Calculated properties

rhombohedral Mg₃ZnSTe₃ [R3m, No. 160] by HSE06 → volume per atom 29.6 Å³ per atom
BaAg2SnSe2Te2 [Fmm2] by PBEsol → volume per atom 29.8 Å³ per atom
trigonal BeCd₅Te₆ [P3m1, No. 156] by SevenNet-l3i5 (machine-learned potential) → volume per atom 34.2 Å³ per atom
NbMoRu2Co2 [Cm], -1.5% biaxial strain in the (001) plane by SevenNet-l3i5 (machine-learned potential) → volume per atom 13.6 Å³ per atom
monoclinic In₅GaAs₂Sb₄ [Cm, No. 8], under biaxial strain of +0.5% in the (010) plane by PBEsol → volume per atom 31.6 Å³ per atom
orthorhombic Hf₃TiPt₆ [Amm2, No. 38], under biaxial strain of -0.5% in the (001) plane by PET-OMat-S (machine-learned potential) → volume per atom 17.3 Å³ per atom
tetragonal MgPt₄Zn₃ [I4/mmm, No. 139] by r2SCAN → volume per atom 14.5 Å³ per atom
tetragonal PrSeCl [P4/nmm, No. 129] by SevenNet-0 (machine-learned potential) → volume per atom 25.0 Å³ per atom
Pt [Fm-3m] by LDA → volume per atom 14.7 Å³ per atom [observed: volume = 15.08 Å³/atom (diffraction)]
trigonal Mo₂VSe₂Te₄ [P3m1, No. 156] by vdW-DF2 → volume per atom 28.1 Å³ per atom
Mg3PdGa2Al3 [P-62m] by optB88-vdW → volume per atom 18.5 Å³ per atom
AgInSn [F-43m] by MS-PBEl → volume per atom 24.5 Å³ per atom
tetragonal La₂Ir₃CuIn₄ [P-4m2, No. 115] by PET-OMat-S (machine-learned potential) → volume per atom 22.3 Å³ per atom
orthorhombic AlNbO₄ [P2₁2₁2, No. 18], under biaxial strain of +1% in the (100) plane by vdW-DF-cx → volume per atom 10.3 Å³ per atom
cubic Zr₄Co₇Ge₆ [Im-3m, No. 229] by PBEsol → volume per atom 13.8 Å³ per atom
CrVO4 [C2/m] by r2SCAN → volume per atom 11.2 Å³ per atom [observed: CrVO4 (Cmcm): volume = 11.38 Å³/atom (diffraction)]
B2 TiIr by LDA → volume per atom 14.4 Å³ per atom [observed: TiIr (P4/mmm): volume = 15.21 Å³/atom (diffraction)]
TaMoSi [P-62m] by r2SCAN → volume per atom 15.3 Å³ per atom
Hf3NbRh12 [Im-3m], at 8 GPa by PET-MAD-S 1.6 (machine-learned potential) → volume per atom 14.4 Å³ per atom
trigonal CaGe₂S₃ [P-3m1, No. 164] by r2SCAN → volume per atom 21.1 Å³ per atom
monoclinic C₆H₆S₆ [P2₁/c, No. 14], ε_[010] = +2.4%, uniaxial by r2SCAN+D3(BJ) → volume per atom 13.4 Å³ per atom [observed: unstrained C6H6S6 (P21/c): volume = 13.81 Å³/atom (293 K, diffraction)]
tetragonal Mg₅Zr₃ [I4/mmm, No. 139], under biaxial strain of -1.5% in the (001) plane by MS-PBEl → volume per atom 22.2 Å³ per atom
MoB [I41/amd], at 6 GPa by PBEsol → volume per atom 10.0 Å³ per atom [observed: MoB (I41/amd) at ambient pressure: volume = 10.23 Å³/atom (diffraction)]
wurtzite CdS [P63mc], +2% biaxial strain in the (10-10) plane by Stillinger-Weber (force field) → volume per atom 25.6 Å³ per atom [observed: unstrained CdS (P63mc): volume = 25.12 Å³/atom (diffraction)]